DFT results

GeS2 (I-42d), +1.2% biaxial strain in the (110) plane; MACE-MPA-0 (machine-learned potential); atomic volume 25.6 Å^3/atom [experiment: unstrained GeS2 (I-42d): volume 22.88 Å³/atom (diffraction)]
tetragonal Lu2ZrP3 (I4/mmm); MS-B86bl; average DOS within approximately ±0.4 eV of the Fermi level 0.252 states/eV per atom
wurtzite InN, shear strain of +3.6% between the [1-100] and [11-20] directions; revM06; calculated minimum direct band gap 2.178 eV [experiment: unstrained InN (wurtzite, P63mc): band gap 0.7 eV (298 K, approximate)]
K2HfRuO6 (Fm-3m); r2SCAN meta-GGA (remark: doubtful: the cells may be in different spin or electronic states, so their differences needn't come from the stated change); magnetic moment 0.20 μB per atom
triclinic NiNbVO6 (P1); SevenNet-l3i5 (machine-learned potential) (remark: doubtful); atomic volume 12.1 Å^3/atom
tetragonal TaPd6In (P4/mmm); optB88-vdW (remark: doubtful: it includes the strain energy of another functional's geometry); formation energy -0.49 eV atom⁻¹
ZrSn3Se8 (R-3m); MACE-MPA-0 (machine-learned potential) (remark: doubtful: it includes the strain energy of another functional's geometry); mixing energy relative to SnSe2 and ZrSe2 in the R-3m structure 33.61 meV per atom
tetragonal XeF2 (I4/mmm); SevenNet-0+D3(BJ) (machine-learned potential); lowest ω_opt(Γ) (< 0 if imaginary) 89.15 cm-1